Computed values

formula & space group & case & measured & theory & remark & top zone-centre optical mode [cm^-1] \\
\hline
delta-TiH$_{2}$ & Fm$\bar{3}$m, no. 225 & - & - & DFT-PBEsol & without LO-TO splitting & 1312 \\
γ-VH$_{2}$ & Fm$\bar{3}$m, no. 225 & - & - & DFT (LDA) & without LO-TO splitting & 1409 \\
Ba2AsCl & R-3m & - & - & PET-OMAD-S (machine-learned potential) & without LO-TO splitting & 145 \\
cubic GaAs & - & +2.25% shear deformation between [110] and [001] & unstrained GaAs (F-43m): highest zone-centre phonon = 267.5 cm⁻¹ (zone-centre TO phonon) & DFT-PBEsol & without LO-TO splitting & 270 \\
NbTa$_{2}$C$_{3}$ & I4/mmm, no. 139 & - & - & MACE-MPA-0 (machine-learned potential) & without LO-TO splitting & 608 \\
breithauptite (NiSb) & P63/mmc & - & - & PET-OMAD-S (machine-learned potential) & without LO-TO splitting & 257 \\
sphalerite-type CdTe & - & (001) plane strained biaxially by +1.5% & unstrained CdTe (F-43m): highest zone-centre phonon = 141 cm⁻¹ (Raman scattering) & DFT-PBEsol & without LO-TO splitting & 141 \\
Cd$_{2}$LiP$_{2}$ & I4/mmm, no. 139 & - & - & r²SCAN+rVV10 & without LO-TO splitting & 242 \\
rutile RhO$_{2}$ & - & lattice parameters set to IrO$_{2}$ values & - & MACE-MPA-0 (machine-learned potential) & without LO-TO splitting & 608 \\
AlWN$_{2}$ & P3m1, no. 156 & - & - & PET-OMat-S (machine-learned potential) & without LO-TO splitting & 759 \\
NiRu2Al & F-43m & - & - & DFT-r2SCAN & without LO-TO splitting & 302 \\
rock-salt BaS & Fm-3m & - & highest zone-centre phonon = 150 cm⁻¹ (infrared reflection TO mode) & DFT-PBE & without LO-TO splitting & 137 \\
Al$_{3}$W$_{2}$ & I4/mmm, no. 139 & - & - & DFT-PBEsol & without LO-TO splitting & 356 \\
TiTaW2 & P4/mmm & - & - & DFT-PBEsol & without LO-TO splitting & 268 \\
hcp Ti & - & - & - & DFT-PBEsol & without LO-TO splitting & 194 \\
MgZnSe2 & P3m1 & - & - & PET-MAD-S 1.6 (machine-learned potential) & without LO-TO splitting & 294 \\
AlB2-type ScB2 & P6/mmm & at 15 GPa & - & DFT-PBEsol & without LO-TO splitting & 846 \\
zinc-blende GaP & F-43m & at 4 GPa & GaP (F-43m) at ambient pressure: highest zone-centre phonon = 364.8 cm⁻¹ (far-infrared ellipsometry) & DFT-PBEsol & without LO-TO splitting & 376 \\
anatase (TiO$_{2}$) & - & P = 5 GPa & TiO2 (anatase, I41/amd) at ambient pressure: highest zone-centre phonon = 639 cm⁻¹ (powder, Raman) & DFT-PBEsol & without LO-TO splitting & 640 \\
B2 RuAl & Pm-3m & - & - & DFT-PBEsol & without LO-TO splitting & 323 \\
zinc-blende BP & - & P = 5 GPa & BP (zinc blende, F-43m) at ambient pressure: highest zone-centre phonon = 794 cm⁻¹ (300 K, Raman scattering) & DFT-PBE & without LO-TO splitting & 823 \\
LaScO3 & P-6m2 & - & - & PET-OMat-S (machine-learned potential) & without LO-TO splitting & 643 \\
antiperovskite CdCNi$_{3}$ & - & - & - & PET-OMAD-S (machine-learned potential) & without LO-TO splitting & 559 \\
IrAsSe & P213 & - & - & PET-OMAD-S (machine-learned potential) & without LO-TO splitting & 268 \\